Zr3Au2C2 [R-3m] was studied in r²SCAN, where its cohesive energy E_c equals 6.40 eV per atom and its DOS at E_F equals 0.295 per eV per atom.
B1 Fe4 Pd4 [I4/mmm] was studied in r²SCAN, where its formation energy from the elements equals -0.01 eV per atom.
The (10-10) surface of LiAsTeO6 [P321] was studied in r²SCAN+rVV10, where its ionization energy (IE) calculated with a semilocal XC functional equals 8.97 eV and its E_vac − E_CBM (semilocal DFT) equals 6.52 eV.
Within HSE06, LiLaMo6Se6S2 [P1] is found to have a calculated direct band gap of 1.65 eV.
Hf1 Pd3 [I4/mmm] was studied in r²SCAN with the RPA's correction, where its mean formation energy of a set of vacancies (RPA-corrected) equals 2.02 eV.
The He_i defect in O2 Zr1 [C2/m] was studied in r²SCAN, where its binding energy of a single interstitial He atom equals -0.13 eV, its effective volume of one added helium atom equals 0.8 Å^3 and its net spin moment change of the simulation cell after inserting one helium atom equals 0.00 Bohr magnetons.
Cl4 Sn1(110) surface [P2_1/c] was studied in r²SCAN+rVV10, where its surface energy per unit area equals 0.10 J/m^2.
Within the study of doping limits (r²SCAN, against HSE06's band edges), Ag3Mg4In2AlS10 [C2] is found to have a p-type doping limit relative to the valence band maximum of 0.77 eV, an n-type dopability limit below the conduction-band minimum (CBM) of 0.82 eV and a lesser of the p-type doping limit above E_V and the n-type doping limit below E_C of 0.77 eV.
Cu1 F6 K3 [P2_1/c] was studied in a learned potential, on slabs that it relaxed and DFT didn't, where its ⟨γ⟩_Wulff (MLIP-relaxed slabs, not DFT-relaxed) equals 0.46 J/m^2, its surface area share of the dominant form in the equilibrium morphology (slabs relaxed by ML potential, not DFT) equals 34 %, its flatness of the equilibrium crystal shape from slabs relaxed with a machine-learning potential rather than DFT equals 1.06, its equilibrium crystal shape (ECS) elongation from MLFF-relaxed slabs without DFT relaxation equals 1.02 and its sphericity of the equilibrium crystal shape from slabs relaxed with a machine-learning potential rather than DFT equals 0.94.
Within HSE06, Al1 C1 N1 Si1 [P3m1] is found to have a calculated direct band gap of 2.77 eV.
Bi1 K1 Te2 [C2/c] was studied in r²SCAN, where its mass density equals 5.11 g/cm^3, its energy above the convex hull of competing phases equals 56 meV atom⁻¹ and its cohesive energy E_c equals 2.60 eV per atom.
Within r²SCAN, Ni4 Pd4 W3 [C2/m] is found to have a magnetization M of 0.00 Bohr magnetons per atom.
Within HSE06, O9 Sr4 Ta2 [P-3c1] is found to have a magnetization M of 0.00 Bohr magnetons per atom.
Within r²SCAN, Ge5 La3 [R32] is found to have a formation energy from the elements of -0.85 eV per atom.
Within r²SCAN, the (101) surface of SrCu2Si2 [I4/mmm] is found to have an E_vac − E_F of 2.30 eV.
rocksaline MgWN2 was studied in HSE06, where its calculated direct band gap equals 2.41 eV and its calculated band gap with SOC equals 1.60 eV.
Cr1 Fe7 Mo12 O48 [P1] was studied in r²SCAN+U, where its formation energy from the elements equals -1.88 eV per atom.
Al1 Ca1 La1 N4 Si1 [P2_1] was studied in an estimate of Ce³⁺'s light (PBEsol ΔSCF and a learned potential's force constants, scaled to measurement), where its estimated Ce³⁺ 5d→4f emission energy equals 2.83 eV.
Within r²SCAN, Al2 Hf1 Si1(101) surface [I4/mmm] is found to have a surface energy per unit area of 1.47 J/m^2.
Cr3 Ge1 Hg1 Ru2 [P4/nmm] was studied in r²SCAN, where its average volume per atom equals 14.9 Å3/atom.
C1 Ca1 Fe3 [Pm-3m] was studied in r²SCAN, where its average volume per atom equals 13.4 Å3/atom.
Within r²SCAN+rVV10, La2ZnO4 [I4/mmm] is found to have a formation energy from the elements of -3.10 eV per atom.
Within r²SCAN, Ag2 Ba2 Cd1 F2 Se1 Te2 [Imm2] is found to have a calculated direct band gap of 1.04 eV.
Sn7Nb4O24 [P2/m] was studied in r²SCAN, where its calculated VBM–CBM gap equals 2.72 eV.
Within r²SCAN, Al1 Mg3 O16 V8 [P-4m2] is found to have a magnetization M of 0.18 Bohr magnetons per atom.
Pt3 Se1 Te5 [P31m] was studied in r²SCAN+rVV10, where its magnetization M equals 0.00 Bohr magnetons per atom.
Within r²SCAN+U, Cu1 La1 Ni4 O24 Sr6 Te4 [P-1] is found to have a site magnetic moment (max.) of 1.71 Bohr magnetons, a saturation magnetization of 0.00 T and a min(E_non-FM) − E_FM of -18 meV per magnetic atom.
Within r²SCAN, ZrTaPd6 [P63/mmc] is found to have a mass density of 12.13 g/cm^3, an energy above the convex hull of competing phases of 31 meV atom⁻¹, a cohesive energy E_c of 5.41 eV per atom and a DOS at E_F of 0.29 per eV per atom.
The neutral V_O defect in Ag6 Ga7 O14 [R-3] (O-rich chemical potentials) was studied in r²SCAN, where its E_f equals 1.27 eV.
Within r²SCAN+rVV10, rhombohedral BiAlO3 is found to have a mass density of 8.58 g/cm^3, an energy above the convex hull of competing phases of 30 meV atom⁻¹ and a cohesive energy E_c of 5.31 eV per atom. Experimentally, BiAlO3 (R3c) has a density of 8.201 g/cm³ (perovskite, from unit-cell volume).
Within r²SCAN, Lu1 Na1 O2 [R-3m] is found to have a mass density of 7.31 g/cm^3, an energy above the convex hull of competing phases of -141 meV atom⁻¹ and a cohesive energy E_c of 5.83 eV per atom.
B3 Ta1 Ti1(101) surface [Cmcm] was studied in PBEsol, where its E_vac − E_F equals 4.31 eV.